First-principles data

Compound; Symmetry; Case; Method; Bulk modulus B0 [GPa]; measured
cubic PbTiO3; Pm-3m; -; vdW-DF; 165; PbTiO3 (tetragonal perovskite, P4mm): bulk modulus = 82.4 GPa (Birch-Murnaghan fit, K0' assumed 4.0, X-ray diffraction compression)
Mn-Co-Ni compound MnCoNi₂; C2/m; -; MEAM (force field); 187; -
B2 MgAg; Pm3̄m; keeping the AgCd lattice; PBEsol; 65; unstrained MgAg (Pm-3m): bulk modulus = 66 GPa
Co-Pt-Fe compound CoPtFe; P3m1; -; EAM (force field); 177; -
cadmium antimonide (CdSb₂); P2₁/m; -; PET-MAD-S 1.6 (machine-learned potential); 38; -
Sc-Ti-Ir compound ScTiIr₄; F4̄3m; -; PET-MAD-S 1.6 (machine-learned potential); 242; -
NiPtAgAl; P4mm; -; PBE; 146; -
ordered KAgSe₀.₅Te₀.₅; P4mm; -; PET-MAD-S 1.6 (machine-learned potential); 28; -
cubic Laves phase Pt₂Na; -; -; PET-OMAD-S (machine-learned potential); 138; -
W-Al compound W₃Al; Pm3̄n; keeping the V₃Al lattice; PET-OMAD-S (machine-learned potential); 429; -
calcium lead sulfide (CaPbS₂); P4/mmm; -; PET-OMAD-S (machine-learned potential); 57; -
RhCu3Al8; C2; -; SevenNet-0 (machine-learned potential); 94; -
barium strontium titanium oxide (Ba₂SrTi₃O₉); P3m1; -; MACE-MPA-0+D3(BJ) (machine-learned potential); 127; -
MnSi2; I4/mcm; -; PBE; 183; -
ordered Ta₀.₅Nb₀.₅P; C2/m; -; MACE-MPA-0 (machine-learned potential); 147; -
yttrium aluminum nitride (YAlN₂); R3̄m; -; PET-OMat-S (machine-learned potential); 177; -
InAgAsCl; I2₁2₁2₁; -; PET-OMat-S (machine-learned potential); 12; -
ruthenium iridium oxide (RuIr₃O₈); R3̄; -; SevenNet-0 (machine-learned potential); 271; -
BiIn2GaO6; R3; -; MACE-MPA-0+D3(BJ) (machine-learned potential); 139; -
Ti-Nb-Mo compound TiNbMo₂; Fm3̄m; -; MACE-MPA-0 (machine-learned potential); 182; -
Ru-Co-Ni-Al compound Ru₃Co₂NiAl₆; Cmmm; -; PET-OMat-S (machine-learned potential); 177; -
Al₃PAs₂; Imm2; -; PET-OMat-S (machine-learned potential); 72; -
ordered Ga₀.₅Al₀.₅Sb₀.₇₅As₀.₂₅; Pm; -; PET-OMat-S (machine-learned potential); 49; -
β-silicon nitride; P6₃/m; initial symmetry P63/m; SevenNet-l3i5 (machine-learned potential); 228; bulk modulus = 270 GPa (equation of state)